DFT results

Within vdW-DF-cx, CuBiSCl2 (space group Cmcm) is found to have a theoretical energy gap of 0.66 eV. Measurements on it find a band gap of 1.44 eV (polycrystal, optical transmission).

Within HSE06@PBE, GeSiO4 (space group P21) (at 2 GPa) is found to have a theoretical minimum direct band gap of 6.531 eV.